Ti3C2Si (space group P63/mmc), +1.6% biaxial strain in the (0001) plane / CHGNet 0.3.0 (machine-learned potential) / E_strain 4.810 meV atom⁻¹ / average of the two in-plane principal stresses (tension taken as positive) 3.700 GPa
Ti2Pd3 (space group Cmcm, No. 63) / r2SCAN meta-GGA / V/N 15.5 Å³/atom; vs experimental value: volume 15.33 Å³/atom (diffraction)
In3AlAs4 (space group Cm, No. 8), -1.5% biaxial strain parallel to (001), zero out-of-plane strain / PET-OMAD-S (machine-learned potential) / E_strain 5.025 meV atom⁻¹ / average of the two in-plane principal stresses (tension taken as positive) -2.083 GPa
LuScO3 (space group R3m, No. 160), [0001] axis strained uniaxially by +1.5% / GGA-PBEsol / E_strain 1.365 meV atom⁻¹ / uniaxial stress σ (positive in tension) 2.481 GPa
Ag3Cu3SnGe (space group Pmm2, No. 25) / PET-OMat-S (machine-learned potential) / V/N 16.3 Å³/atom
moissanite-6H (SiC), P63mc before relaxation / SevenNet-l3i5 (machine-learned potential) / ΔHf -0.27 eV per atom; vs experimental value: formation enthalpy -65.2 kJ/mol (6H, 298 K)
InN, biaxially strained by -2% in the (10-10) plane / GFN1-xTB (tight binding) (remark: without LO-TO splitting) / highest optical phonon frequency at Γ 441 cm⁻¹; vs experimental value: InN (F-43m): highest zone-centre phonon 457 cm⁻¹ (film, Raman scattering)
V2TaNbSe8 (space group C2/m, No. 12) / optB88-vdW / V/N 21.1 Å³/atom
AgCuO (space group Cmme, No. 67) / GGA-PBE / harmonic mean of the directional hole effective masses 0.403 m₀
rock-salt TlBr (space group Fm-3m, No. 225), cell parameters taken from TlCl / PBE+SOC / calculated VBM–CBM gap 1.64 eV; vs experimental value: unstrained TlBr (CsCl type, Pm-3m): band gap 2.68 eV (indirect)
Cu2GaAlO4 (space group P-3m1, No. 164), cell parameters taken from Cu2InAlO4 / GGA-PBE / bulk elastic modulus 93 GPa
Cu3BrI2 (space group Cm, No. 8), Cm ordering / GGA-PBE / harmonic mean of the directional hole effective masses 0.457 m₀ / ΔE relative to the Imm2 configuration 2.524 meV atom⁻¹
PbHgSSe (space group R3m) / HSE06@PBE / calculated VBM–CBM gap 0.86 eV
NbMo2ReS8 (space group P-6m2) / vdW-DF-cx / magnetization M 0.03 μB per atom
NbSiC2 (space group P6_3mc, No. 186) / revPBE / V/N 12.6 Å³/atom
KLaSn2O6 (space group Amm2, No. 38), biaxially strained by +2% in the (010) plane / r2SCAN meta-GGA / calculated VBM–CBM gap 1.42 eV
MgCu2S2Se (space group P3m1, No. 156) / SevenNet-0 (machine-learned potential) / bulk elastic modulus 63 GPa
GaBNP (space group R3m, No. 160) / SevenNet-l3i5+D3(BJ) (machine-learned potential) / V/N 11.7 Å³/atom
Ge3Si3N8 (space group C2, No. 5), +2.4% strain along [001], no Poisson relaxation / PET-OMat-S+D3(BJ) (machine-learned potential) / E_strain 6.020 meV atom⁻¹ / uniaxial stress σ (positive in tension) 7.602 GPa
LaAlO3 (space group Imma, No. 74), biaxially strained by -1% in the (001) plane / GGA-PBEsol / longest La bond length in the first coordination shell 2.938 Å / out-of-plane strain normal to (001) 0.569 %
MgZn5O6 (space group Cm, No. 8), biaxially strained by -0.8% in the (001) plane / GGA-PBE / longest O bond length in the first coordination shell 2.014 Å / out-of-plane strain normal to (001) 0.885 %
CuAu-ordered GaAlN2 (space group P-4m2, No. 115), [001] axis strained uniaxially by +1.5% / GGA-PBE (remark: without LO-TO splitting) / highest optical phonon frequency at Γ 672 cm⁻¹
Al3GaO6 (space group R-3, No. 148), 50% unlike-species pairs, R-3 ordering / rSCAN (remark: doubtful: it includes the strain energy of another functional's geometry) / ΔE relative to the R3 configuration 3.400 meV atom⁻¹
HfTiSi4 (space group Amm2, No. 38) / MS2 / DOS within ~0.2 eV of EF 0.215 states/eV per atom
BaSnS2 (space group P2_1/c, No. 14), +3% biaxial strain parallel to (010), zero out-of-plane strain / GGA-PBEsol / calculated VBM–CBM gap 1.67 eV; vs experimental value: unstrained BaSnS2 (monoclinic, P21/c): band gap 2.4 eV
BiSbSe3, 2D form / GGA-PBEsol / ionization potential 5.66 eV
Hf3TiN4 (space group Pm-3m, No. 221) / GGA-PBE / DOS within ~0.2 eV of EF 0.385 states/eV per atom
Ba2FeNbO6 (space group Amm2, No. 38) / SevenNet-0 (machine-learned potential) (remark: without LO-TO splitting) / highest optical phonon frequency at Γ 644 cm⁻¹
WHfS4 (space group P-6m2, No. 187) / PBE+D3(BJ) / theoretical density 7.047 g/cm³ / average nearest-neighbor distance ⟨dNN⟩ 2.478 Å / lattice parameter along the a axis 3.324 Å / lattice constant c 12.08 Å / mean distance between the hafnium site and the 6 closest atoms 2.511 Å
Sn2GeSi7 (space group Imm2) / PET-MAD-S 1.6 (machine-learned potential) / frequency of the lowest Γ-point optical mode (negative values denote imaginary frequencies) 61.55 cm⁻¹
FeCoNi2B4 (space group Pmm2), Pmm2 order with 20% unlike pairs / DFT-LDA (remark: doubtful: it includes the strain energy of another functional's geometry) / relative energy taking the Pmm2 atomic ordering with 60% unlike-species pairs as zero 3.143 meV atom⁻¹
ScBi2FeO6 (space group R3, No. 146) / GGA-PBEsol / theoretical density 7.891 g/cm³ / average nearest-neighbor distance ⟨dNN⟩ 2.060 Å / lattice parameter along the a axis 5.644 Å / lattice constant c 14.07 Å / mean distance between the iron site and the 6 closest atoms 2.049 Å